When C$_{20}$H$_{10}$N$_4$S$_2$ (No. 2) (under 2 GPa pressure) is calculated with HSE06+D3(BJ) (remark: doubtful: the cell isn't fully relaxed), the calculated VBM–CBM gap is 0.99 eV.
We ran HISS on PtZnF$_6$ (No. 148) and found that its calculated VBM–CBM gap is 5.48 eV.
When Sn$_3$SeTe$_2$ (No. 139) (at the lattice parameters of Pb$_3$SeTe$_2$) is calculated with HSE06, the calculated VBM–CBM gap is 0.00 eV.
We ran HSE06 on OsMnBaO$_6$ (No. 149) (-4.5% equibiaxial strain in (0001)) (remark: doubtful) and found that its calculated VBM–CBM gap is 0.00 eV.
When W$_3$MoCa$_6$O$_{18}$ (No. 146) is calculated with HSE06, the calculated VBM–CBM gap is 4.58 eV.
We ran HSE06+D3(BJ) on BiTeF (No. 186) and found that its calculated VBM–CBM gap is 1.38 eV.
When W$_3$C (No. 62) is calculated with HISS, the calculated VBM–CBM gap is 0.00 eV.
We ran rVV10 on GaN (Fmm2) and found that its calculated VBM–CBM gap is 0.63 eV. Measurements on GaN (hexagonal (C6v)) find a band gap of 3.5 eV (single crystal, direct).
We ran WC on InAuPd (No. 107) (uniaxially strained by -2.25% along [001], zero transverse strain) and found that its calculated VBM–CBM gap is 0.00 eV.
We ran r2SCAN on Al$_6$P$_3$AsSb$_2$ (No. 156) (at the lattice parameters of Ga$_6$P$_3$AsSb$_2$) and found that its calculated VBM–CBM gap is 0.52 eV.
We ran B1WC on NaBrF (I4/mmm) and found that its calculated VBM–CBM gap is 2.11 eV.
When Ti2RuNiBi2 (I-42d) (on the lattice of Ti2RuNiSb2) is calculated with HSE06, the calculated VBM–CBM gap is 0.67 eV.
When K4HgP2 (R-3m) is calculated with PBEsol, the calculated VBM–CBM gap is 1.00 eV.
When Rb2MgBr2Cl2 (I4/mmm) is calculated with r2SCAN, the calculated VBM–CBM gap is 5.09 eV.
When Sn$_4$SeS$_3$ (No. 2) is calculated with GW (G0W0 from HSE06), the calculated VBM–CBM gap is 0.68 eV. When SnS0.75Se0.25 (alloy, orthorhombic, Pnma) is measured, the smallest direct gap is 1.2 eV (film, UV-Vis transmission).
When Zr$_3$O (No. 182) (+3% (11$\bar{2}$0) biaxial strain, out-of-plane dimension fixed) is calculated with BEEF-vdW, the calculated VBM–CBM gap is 0.00 eV.
When Zn$_3$MgSe$_4$ (No. 9) is calculated with BLYP+U+D4, the calculated VBM–CBM gap is 1.59 eV.
When AgScCaTe3 (Cmcm) is calculated with PBEsol, the calculated VBM–CBM gap is 0.25 eV.
We ran LDA on Sb$_2$S$_2$Se (No. 109) and found that its calculated VBM–CBM gap is 1.44 eV. As measured, Sb2S2Se (alloy, Pnma) has a band gap of 1.42 eV (film, optical transmission).
When wurtz-kesterite SnZnLi$_2$S$_4$ is calculated with r2SCAN, the calculated VBM–CBM gap is 2.77 eV. Measurements on it find a band gap of 2.87 eV (powder, diffuse reflectance).
When Zr2VAl3 (R-3m) (spins ferromagnetic) is calculated with r2SCAN+SOC, the calculated VBM–CBM gap is 0.00 eV.
We ran HSE06+D3(BJ) on C$_{50}$H$_{48}$N$_6$Se$_2$ (No. 2) and found that its calculated VBM–CBM gap is 1.28 eV.
We ran vdW-DF-cx on C$_5$H$_4$Br$_2$OS$_2$ (No. 15) and found that its calculated VBM–CBM gap is 2.50 eV.
When Ta$_2$Se$_3$ (No. 11) (+1.5% equibiaxial strain in (001)) is calculated with optB86b-vdW, the calculated VBM–CBM gap is 0.00 eV.
When CrN (I4/mmm) (+1% biaxial strain in the (110) plane) is calculated with PBEsol+DMFT, the calculated VBM–CBM gap is 0.32 eV.
We ran HSE06+D3(BJ) on MoW$_2$ZrSe$_3$S$_5$ (No. 6) (uniaxially strained by +1% along [100], zero transverse strain) and found that its calculated VBM–CBM gap is 0.00 eV.
We ran PBEsol on CrMnPt6 (P4/mmm) (-1% biaxial strain in the (110) plane) and found that its calculated VBM–CBM gap is 0.00 eV.
We ran HSE06 on PbZn$_4$Au$_5$ (No. 123) and found that its calculated VBM–CBM gap is 0.00 eV.
When CdAuF5 (P-1) (-2.25% biaxial strain in the (001) plane) is calculated with evGW0@r2SCAN, the calculated VBM–CBM gap is 6.53 eV.
We ran HSE06 on SnTa$_2$O$_6$ (No. 12) (-2.4% (001) biaxial strain, out-of-plane dimension fixed) and found that its calculated VBM–CBM gap is 2.93 eV.
We ran vdW-DF-cx on MoNi$_2$S$_2$Se$_4$ (No. 156) (at the lattice parameters of V$_2$MoS$_2$Se$_4$) and found that its calculated VBM–CBM gap is 0.00 eV.
When Pb$_3$Cd$_2$S$_3$Se$_2$ (No. 44) is calculated with HSE06, the calculated VBM–CBM gap is 1.63 eV.